Computed values

rhombohedral TiNBr in R-3m, no. 166 ((0001) in-plane biaxial strain of +0.75%) was studied in r2SCAN+D3(BJ), where its strain normal to the (0001) plane equals -0.464 %.

cubic Kr in Fm-3m, no. 225 (under 4 GPa) was studied in evGW0@r2SCAN, where its calculated band gap equals 11.6 eV. In the lab, Kr (solid) at ambient pressure shows a band gap of 11.6 eV (between occupied and unoccupied single-particle bands).

Within rev-vdW-DF2, HfRuI6 in P-31m (remark: doubtful) is found to have a hole mass (harmonic mean over directions) of 6.604 m_e.

Within N12, rhombohedral NiGeO3 in R-3, no. 148 (R-3-ordered, unlike-pair fraction 62%) (remark: not the ground state) is found to have a largest spin moment on one atom of 1.494 μB.

tetragonal Ni5AlSe2 in I4/mmm, no. 139 ((001) in-plane biaxial strain of +2.25%, no out-of-plane cell relaxation) was studied in r2SCAN+D3(BJ), where its density of states within about 0.2 eV of the Fermi level equals 0.553 states/eV per atom, its energy relative to the unstrained cell equals 7.148 meV/atom and its mean in-plane stress, positive in tension equals 3.554 GPa.

hexagonal InHF2 in P63/mmc, no. 194 was studied in r²SCAN, where its volume equals 19 Å³/atom.

Within r²SCAN, SrCaMoO5 in P1 is found to have a formation energy of -2.8 eV/atom.

orthorhombic Y4PtGa3 in Imm2, no. 44 (under 1.5 GPa) was studied in r²SCAN, where its volume equals 23 Å³/atom.

In5AlN4P2 in R3 was studied in PET-OMAD-S (machine-learned potential), where its shear modulus (Hill average) equals 42.19 GPa, its Young's modulus (Hill average) equals 111.0 GPa, its elastic constant C11 equals 154.8 GPa, its elastic constant C12 equals 72.43 GPa, its elastic constant C13 equals 62.61 GPa and its elastic constant C33 equals 200.4 GPa.

tetragonal Sr2CaNAs in P4/mmm, no. 123 was studied in PBEsol+D3, where its calculated smallest direct gap equals 0.174 eV.

tetragonal CaGe4O4 in I41/amd, no. 141 was studied in WC, where its calculated band gap equals 0.5 eV.

Within PET-OMAD-S (machine-learned potential), orthorhombic CsRbLi2Br4 in Imm2, no. 44 (shear strain of +3.6% between the [100] and [010] directions) is found to have an energy relative to the unstrained cell of 0.687 meV/atom and a shear stress of 0.187 GPa.

orthorhombic Fe5Al3 in Cmmm, no. 65 (under uniaxial strain of +1.5% in the [001] direction, other dimensions fixed) was studied in BEEF-vdW, where its net magnetic moment equals 0.9 μB/atom.

Sn2Pb9Si5 in R3m was studied in BEEF-vdW (remark: doubtful: it includes the strain energy of another functional's geometry), where its formation energy equals 0.4 eV/atom.

triclinic C7H3ClN2O2 in P-1, no. 2 (under 3 GPa) was studied in r2SCAN+D3(BJ), where its longest distance from H to its first shell of neighbours equals 1.081 Å and its change in volume equals -14.07 %.

Within HSE06, rhombohedral SnPbSi4CGe5 in R3, no. 146 is found to have a density of states within about 0.4 eV of the Fermi level of 0.108 states/eV per atom.

monoclinic Y2Pt6Al in C2/m, no. 12 was studied in r²SCAN, where its density of states within about 0.2 eV of the Fermi level equals 0.420 states/eV per atom.

Within LDA, tetragonal AsSO in I4/mmm, no. 139 is found to have a volume of 15 Å³/atom.

tetragonal Cs2TeO4 in I4/mmm, no. 139 was studied in r²SCAN, where its elastic constant C13 equals 22.41 GPa, its elastic constant C33 equals 36.15 GPa, its elastic constant C44 equals 19.38 GPa, its Poisson's ratio (Hill average) equals 0.202, its longitudinal speed of sound in a polycrystal equals 3.836 km/s and its transverse speed of sound in a polycrystal equals 2.343 km/s.

trigonal MoCu3Al6 in P3m1, no. 156 was studied in PBEsol, where its volume equals 15 Å³/atom.

marcasite FeS2 in Pnnm, no. 58 was studied in r²SCAN (remark: without LO-TO splitting), where its highest zone-center phonon frequency equals 457 cm-1. As measured, it has a highest zone-centre phonon of 455 cm⁻¹ (Raman scattering).

cubic ZrIr7 in Fm-3m, no. 225 (+2% uniaxial deformation along [110]) was studied in rMS-RPBEl, where its density of states within about 0.2 eV of the Fermi level equals 0.746 states/eV per atom.

Within PBEsol, orthorhombic Co5Si3 in Cmmm, no. 65 is found to have a formation energy of -0.6 eV/atom.

Ga2Al3As5 in Cm was studied in PBEsol, where its hole mass (harmonic mean over directions) equals 0.172 m_e.

monoclinic AuHg2GaSe3S in Cm, no. 8 was studied in PBEsol, where its volume equals 25 Å³/atom.

Within PBEsol, tetragonal MgPd5Cu2 in I4/mmm, no. 139 (remark: without LO-TO splitting) is found to have a highest zone-center phonon frequency of 266 cm-1.

tetragonal TaW7 in P4/mmm, no. 123 ((100) in-plane biaxial strain of +2%) was studied in HSE06, where its calculated band gap equals 0.0 eV.

Within HSE06, Y3Zn2Ga in P-3m1 (+1.6% biaxial strain in the (0001) plane) is found to have a volume of 24 Å³/atom.

Within r²SCAN, orthorhombic Ca2Cu2AsSb in Pmmn, no. 59 is found to have a density of 5.160 g/cm³ and a mean distance to the nearest neighbour of 2.654 Å.

Within rVV10, CTe2 in Pbcn (remark: doubtful) is found to have a mean electron effective mass of 0.59 m_e.

β-CuCNS in P63mc, no. 186 was studied in PBEsol+D3(BJ), where its mean electron effective mass equals 0.84 m_e.

triclinic C10H8Cl2CuI2N2 in P-1, no. 2 (+0.5% uniaxial deformation along [100]) was studied in r2SCAN+D3(BJ) (remark: doubtful), where its mean electron effective mass equals 3.18 m_e.